Calculated properties

| compound | space group | system | measured | method | net moment [μB/atom] |
|---|---|---|---|---|---|
| CoFe | Pm-3m, no. 221 | - | saturation moment per atom = 2.35 μB (CsCl type (B2), atomically ordered) | GGA-PBE | 2.3 |
| Li3Co3AgO6 | P1, no. 1 | - | - | PBE+U | 0.0 |
| MnNiO2 | P3m1, no. 156 | - | - | AM05 | 1.5 |
| L10 NiFe | P4/mmm, no. 123 | - | Fe0.5Ni0.5 (alloy, Fm-3m): saturation moment per atom = 1.65 μB (magnetisation) | WC | 1.6 |
| CoTa2 | Fm-3m, no. 225 | - | - | GGA-PBEsol | 0.3 |
| ferrite (iron) | - | ε_biax = +2% in the (001) plane | unstrained Fe (Im-3m): saturation moment per atom = 2.2 μB (bulk) | GGA-PBEsol | 2.2 |
| LaBiFe2O6 | R32 | spins alternating (0001) planes | - | GGA-PBEsol | 0.0 |
| L11 CoPt | - | - | CoPt (L1_0, P4/mmm): saturation moment per atom = 0.95 μB (sample only partially ordered, neutron diffraction) | GGA-PBE | 1.1 |